{"formula": "CaLu2O4", "sg": "Pnma, No. 62", "xc": "HSE06 hybrid DFT", "calculated least direct gap [eV]": 5.35}
{"formula": "RuOsP", "sg": "Pnma, No. 62", "xc": "r2SCAN meta-GGA", "bulk modulus [GPa]": 259}
{"formula": "Mn2CoSn3", "sg": "Cmmm", "xc": "r2SCAN meta-GGA", "density [g/cm³]": 7.54, "energy above competing phases [meV/atom]": 78, "cohesive energy [eV/atom]": 3.53, "states at Fermi level [per eV per atom]": 0.61}
{"formula": "Ta2C", "sg": "P63mc", "case": "(20-21) surface", "xc": "r2SCAN meta-GGA", "surface energy [J/m2]": 3.12}
{"formula": "Na3AsSe3", "sg": "P213, No. 198", "case": "(100)-oriented surface", "xc": "r2SCAN+rVV10", "surface energy [J/m2]": 0.37}
{"formula": "Al7IrW12O48", "sg": "P1, No. 1", "xc": "r2SCAN meta-GGA", "shear modulus [GPa]": 39, "Young's modulus [GPa]": 93}
{"formula": "NiIr3", "sg": "P63/mmc", "case": "(20-21) surface", "xc": "r2SCAN meta-GGA", "surface energy [J/m2]": 2.49}
{"formula": "PdCu2Al3", "sg": "P-3m1, No. 164", "xc": "r2SCAN meta-GGA", "bulk modulus [GPa]": 150}
{"formula": "Ga5AlSb5As", "sg": "P3m1, No. 156", "xc": "r2SCAN+rVV10", "volume [Å³/atom]": 27.5}
{"formula": "perovskite strontium cobaltite", "xc": "r2SCAN meta-GGA", "shear modulus [GPa]": 78, "Young's modulus [GPa]": 201}
{"formula": "silver tantalate (AgTaO3)", "sg": "R-3c, No. 167", "xc": "DFT (PBEsol)", "volume [Å³/atom]": 11.9, "experiment": "AgTaO3 (R3c): volume = 12.10 Å³/atom (diffraction)"}
{"formula": "Ca2LuTaO6", "sg": "Pc, No. 7", "xc": "r2SCAN meta-GGA", "volume [Å³/atom]": 12.9}
{"formula": "SrRuO3", "sg": "Cmcm", "xc": "r2SCAN meta-GGA", "largest atomic moment [μB]": 1.02, "magnetisation [T]": 0.00, "lead of parallel spins over the best other order [meV per magnetic atom]": -128, "experiment": "SrRuO3 (orthorhombic, Pnma): saturation magnetisation = 0.25 T (0 K); SrRuO3 (perovskite, Pnma): ordered moment = 1.4 μB (for Ru, neutron diffraction)"}
{"formula": "Sc4As3Se", "sg": "P-3m1", "case": "(10-10) surface", "xc": "r2SCAN meta-GGA", "adsorption energy of whole NH3 in r2SCAN [eV]": -1.12}
{"formula": "Sr16AcBi8Sc7O48", "sg": "P-1, No. 2", "xc": "r2SCAN meta-GGA", "shear modulus [GPa]": 71, "Young's modulus [GPa]": 180}
{"formula": "HfTi2Mo3C6", "sg": "P6322, No. 182", "case": "(11-21)-oriented surface", "xc": "r2SCAN meta-GGA", "surface energy [J/m2]": 2.90}
{"formula": "SrSnAs", "sg": "P4/nmm", "xc": "DFT (PBEsol)", "bulk modulus [GPa]": 42}
{"formula": "Ge2AsS2", "sg": "C2/m", "xc": "vdW-DF-cx", "volume [Å³/atom]": 21.8}
{"formula": "TaIrGe", "sg": "P-62m", "xc": "r2SCAN meta-GGA", "volume [Å³/atom]": 15.5}
{"formula": "Rb2HgH4", "sg": "P21/m, No. 11", "xc": "HSE06 hybrid DFT", "calculated least direct gap [eV]": 4.27, "calculated band gap with spin-orbit coupling [eV]": 4.10}
{"formula": "Sr4SiP4", "sg": "P-43n, No. 218", "case": "(100)-oriented surface", "xc": "r2SCAN+rVV10", "remark": "may be polar", "surface energy [J/m2]": 0.76}
{"formula": "Li4WO5", "sg": "P-1, No. 2", "xc": "HSE06 hybrid DFT", "calculated band gap [eV]": 5.09, "experiment": "optical gap = 4.12 eV (powder, absorption onset in UV-Vis diffuse reflectance)"}
{"formula": "K2AgSbTe3", "sg": "P213, No. 198", "xc": "HSE06 hybrid DFT", "calculated least direct gap [eV]": 1.91}
{"formula": "Ti5W4Al2B4C5", "sg": "P63/mmc, No. 194", "case": "(10-10)-oriented surface", "xc": "DFT (PBEsol)", "surface energy [J/m2]": 2.66}